We ran r2SCAN meta-GGA on W2IrB2 (Immm) and found that its shear modulus is 176.3 GPa and its Young's modulus (Y) is 454 GPa.

When CuF6Pd (#2) is calculated with r2SCAN meta-GGA, the largest site-resolved magnetic moment is 0.80 Bohr magnetons and the magnetization is 0.12 T.

We ran rev-vdW-DF2 on PmO(NO3) (Pmmn) and found that its mass per unit volume is 5.10 g cm⁻³ and its ΔE vs. competing phases is -74 meV/atom.

We ran DD-r2SCANH with spin-orbit coupling on Cl5NbRb2S (#107) and found that its calculated energy gap is 4.39 eV.

We ran HSE06 hybrid DFT on zircon-type scandium arsenate (#141) and found that its calculated energy gap is 6.00 eV.

When NiO6PrTe (#14) is calculated with r2SCAN meta-GGA, the E_form is -1.90 eV atom⁻¹.

We ran DFT (PBE) on antiperovskite Co3NPd and found that its mass per unit volume is 9.00 g cm⁻³, its ΔE vs. competing phases is 10 meV/atom, its E_coh is 4.80 eV atom⁻¹ and its DOS at EF is 1.07 per eV per atom.

When Sr3Co2O5Br2 (Imm2) is calculated with a learned potential, harmonic, on a structure that the potential relaxed and DFT didn't, the lowest zone-center optical phonon frequency (MLIP, imaginary shown as negative) is 55 cm⁻¹, the ω_max(Γ) (MLIP, no LO-TO splitting) is 629 cm⁻¹, the lowest phonon frequency at cell-doubling wavevectors from a machine-learning potential (negative if imaginary) is -474 cm⁻¹, the largest imaginary phonon frequency from a machine-learning potential (given as negative, 0 if none) is -474 cm⁻¹ and the upper limit of the phonon spectrum predicted by an ML potential is 637 cm⁻¹.

We ran r2SCAN+rVV10 on scheelite-type strontium chromate and found that its mass per unit volume is 4.14 g cm⁻³, its ΔE vs. competing phases is 10 meV/atom and its E_coh is 5.43 eV atom⁻¹. In the lab, SrCrO4 (monoclinic, P21/c) shows a density of 3.895 g/cm³ (288 K).

We ran HSE06 hybrid DFT on zircon-type lutetium phosphate (#141) and found that its calculated Eg^dir is 8.03 eV. Experimentally, it has an optical gap of 8.6 eV (host exciton creation energy).

We ran r2SCAN+rVV10 on Br2IrTeTl (#12) and found that its magnetic moment per atom is 0.00 μ_B/atom.

We ran r2SCAN meta-GGA on CrScSi (#129) and found that its magnetic moment per atom is 0.00 μ_B/atom.

We ran r2SCAN meta-GGA on CuFe2Na2O6 (#5) and found that its mass per unit volume is 4.37 g cm⁻³, its ΔE vs. competing phases is 44 meV/atom and its E_coh is 4.38 eV atom⁻¹.

When Li14O14Pb3Rb2 (#71) is calculated with r2SCAN meta-GGA, the atomic volume is 11.2 Å^3/atom.

When manganese(III) oxide (#148) is calculated with HSE06 hybrid DFT, the E_form is -1.83 eV atom⁻¹. When Mn2O3 (cubic, Ia-3) is measured, the formation enthalpy is -959 kJ/mol.

When LaYS4 (P21) is calculated with HSE06 hybrid DFT, the calculated energy gap is 1.14 eV.